DFT-LDA gives lead zinc selenide (PbZn<sub>4</sub>Se<sub>5</sub>) (I4/mmm, tetragonal) (P = 3 GPa) (remark: doubtful) a mean density of states in a window of roughly ±0.2 eV centred on E<sub>F</sub> of 0.186 states/eV per atom. rSCAN predicts that body-centered cubic elemental ruthenium has a calculated VBM–CBM gap of 0.00 eV. Experiment gives Ru (phase not stated) a band gap of 0 eV (a metal, no gap). DFT (PBE) gives rock-salt calcium monotelluride (Fm-3m, cubic) (P = 0.5 GPa) an a-axis length of 6.365 angstrom, a volumetric mass density of 4.318 g/cm^3, a ⟨d<sub>NN</sub>⟩ of 3.183 angstrom and an average distance from the Te site to its 6 nearest neighbors of 3.183 angstrom. When CaTe (B1, Fm-3m) at ambient pressure is measured, the density is 4.33 g/cm³. When CaTe (rock-salt, Fm-3m) at ambient pressure is measured, a = 6.34 Å (298 K). DFT (PBE) gives the Ti-Ta-Ru compound TiTaRu<sub>2</sub> (Fm-3m, cubic) (P = 3 GPa) an average electron speed at the Fermi level of 3.464 10⁵ m/s. PBE+rVV10L gives B2 AlRu (Pm-3m) a mean density of states in a window of roughly ±0.2 eV centred on E<sub>F</sub> of 0.805 states/eV per atom and an average electron speed at the Fermi level of 5.499 10⁵ m/s. PBE+D3(BJ) gives ScSbSeTe<sub>2</sub> (P2<sub>1</sub>/m, monoclinic) ((001)-plane biaxial strain: -3%) (remark: doubtful) an electron effective mass of 0.67 m₀. r2SCAN meta-GGA predicts that a nanosheet of TiSSe has a mean density of states in a window of roughly ±0.2 eV centred on E<sub>F</sub> of 0.181 states/eV per atom and a mean 2D Young's modulus of 63.67 N/m. r2SCAN meta-GGA gives manganese iridium nickel nitride (Mn<sub>6</sub>IrNiN<sub>2</sub>) (P4/mmm, tetragonal) (P = 5 GPa) a mean density of states in a window of roughly ±0.2 eV centred on E<sub>F</sub> of 1.153 states/eV per atom. DFT (PBEsol) gives HfZrGe<sub>2</sub>O<sub>8</sub> (I-4, tetragonal) (ε_[001] = -1.5%, uniaxial) an a-axis length of 4.877 angstrom, a lattice parameter c of 10.35 angstrom, a volumetric mass density of 7.326 g/cm^3, a ⟨d<sub>NN</sub>⟩ of 1.839 angstrom, a shortest center-to-vertex distance in the Zr coordination polyhedron of 2.142 angstrom and a longest Zr bond length in the first coordination shell of 2.234 angstrom. SevenNet-0 (machine-learned potential) gives distrontium rhodate (I4/mmm, tetragonal) (P = 6 GPa) a mean atomic volume of 13.6 Å^3/atom. r2SCAN meta-GGA gives HfTi4N5 (I4/m) (+1% uniaxial strain along [001]) a mean density of states in a window of roughly ±0.2 eV centred on E<sub>F</sub> of 0.415 states/eV per atom, a strain energy per atom of 1.565 meV atom⁻¹ and a tension-positive uniaxial stress of 5.361 GPa. r2SCAN meta-GGA predicts that Hf<sub>2</sub>N<sub>2</sub>Se (P-3m1, trigonal) (at the lattice parameters of Hf<sub>2</sub>N<sub>2</sub>S) has an elastic tensor component C<sub>13</sub> of 131.2 GPa, an elastic tensor component C<sub>33</sub> of 340.7 GPa, an elastic tensor component C<sub>44</sub> of 129.5 GPa, a polycrystalline Poisson's ratio ν (Hill average) of 0.288, a longitudinal sound speed in the polycrystalline material of 5.679 km/s and an aggregate shear-wave velocity V<sub>S</sub> of 3.096 km/s. r2SCAN meta-GGA gives trinickel tellurate (R3, rhombohedral) (remark: not the ground state) a calculated VBM–CBM gap of 0.94 eV. As measured, it has a band gap of 2.6 eV (single crystal, optical transmittance). HSE06@PBE gives gallium aluminum phosphide (Ga<sub>3</sub>AlP<sub>4</sub>) (Cm, monoclinic) (+2% (010) biaxial strain, out-of-plane dimension fixed) a calculated VBM–CBM gap of 2.21 eV. SevenNet-l3i5 (machine-learned potential) gives tantalum carbide (Ta<sub>4</sub>C<sub>5</sub>) (I4/m, tetragonal) ((001)-plane biaxial strain: -2%) a mean atomic volume of 11.9 Å^3/atom. GW (G₀W₀@PBE) predicts that cubic barium metatitanate (ε_[001] = +2%, uniaxial) has a calculated VBM–CBM gap of 3.02 eV. Experimentally, unstrained BaTiO3 (Pm-3m) has a band gap of 3.41 eV (thermal gap from high-temperature equilibrium conductivity (above 600 C), conductivity minimum vs PO2).